First-principles data

Compound & Symmetry & System & expt. & Method & Remark & Result \\
\hline
HfTaRe & Imma & (112) surface & - & r2SCAN & - & surface energy σ 3.09 J/m2 \\
3R-copper scandium oxide & - & - & - & HSE06 & - & total magnetic moment per atom 0.00 μ_B/atom \\
hexagonal CdAg$_{4}$Sr & P$\bar{6}$m2 & - & - & r2SCAN, from the Fermi surface & - & mean free-carrier plasma frequency ω$_{pl}$ 6.15 eV \\
monoclinic Hg$_{2}$Tl$_{5}$Te$_{5}$ & C2/m & - & - & r2SCAN+rVV10 & - & current spin polarization (I$_{maj}$ − I$_{min}$)/(I$_{maj}$ + I$_{min}$) 0.00 %; v$_{F}$ (rms) 5.40 10⁵ m/s; ħω_p (minimum over directions) 2.06 eV; bulk resistivity times mean free path, ρ$_{0λ}$ 55.2 10⁻¹⁶ Ω m²; ρλ figure of merit along the optimum axis 44.8 10⁻¹⁶ Ω m²; resistivity times electron mean free path along the axis where the product is largest 62.7 10⁻¹⁶ Ω m² \\
orthorhombic MnBa$_{2}$S$_{3}$ & Pnma & temperature: 300 & - & PBEsol & without scattering by spins & κ$_{L}$ in the highest-conductivity direction (BTE, PBEsol, 300 K) 2.97 W/m-K; orientation-averaged κ$_{ph}$ at 300 K with all elements monoisotopic, from PBEsol Boltzmann transport 2.17 W/m-K; lattice thermal conductivity along the a axis at 300 K from the Boltzmann transport equation with the PBEsol functional 1.84 W/m-K; b-axis lattice thermal conductivity κ$_{lat}$ at 300 K (PBEsol, phonon BTE) 2.97 W/m-K; κ$_{lat}$,c (300 K, BTE, PBEsol) 1.67 W/m-K \\
CuGa2(SeO3)4 & P21/c & - & - & r2SCAN+U+rVV10 & the magnetic order is undecided & maximum local magnetic moment 0.73 Bohr magnetons; μ_0M_s 0.00 T; FM stabilisation energy against the most favourable competing order 0.0 meV per magnetic atom \\
monoclinic Nb$_{4}$ScC$_{4}$ & C2/m & - & - & r2SCAN & - & volumetric mass density 6.84 g/cm3; decomposition energy (negative if stable) 22 meV/atom; energy of cohesion 7.41 eV per atom; density of states at the Fermi level 0.29 per eV per atom \\
rutile titanium dioxide & - & - & band gap 3.05 eV (rutile) & DD-r2SCANH & - & calculated band-gap energy 3.45 eV \\
cubic double perovskite AlSr$_{2}$SbO$_{6}$ & - & - & - & r2SCAN & - & bulk modulus B 177 GPa \\
MgNi5B2 & Immm & - & - & r2SCAN & - & calculated band-gap energy 0.00 eV \\
tetragonal SnGaNi$_{14}$ & P4/mmm & - & - & r2SCAN & - & bulk modulus B 202 GPa \\
Sr2InNbO6 & P21/c & - & - & r2SCAN & - & enthalpy of formation -2.90 eV per atom \\
hexagonal AgBaGe & P6$_{3}$/mmc & - & - & r2SCAN & - & modulus of rigidity 19 GPa; Young's modulus E 51 GPa \\
orthorhombic YbLiSb & Pnma & - & - & r2SCAN+rVV10 & - & bulk modulus B 43 GPa \\
tetragonal Ti$_{3}$P (210) & P4$_{2}$/n & - & - & r2SCAN & - & WF 3.31 eV \\
monoclinic aluminum chloride & C2/m & - & - & r2SCAN+rVV10 & - & bulk modulus B 9 GPa \\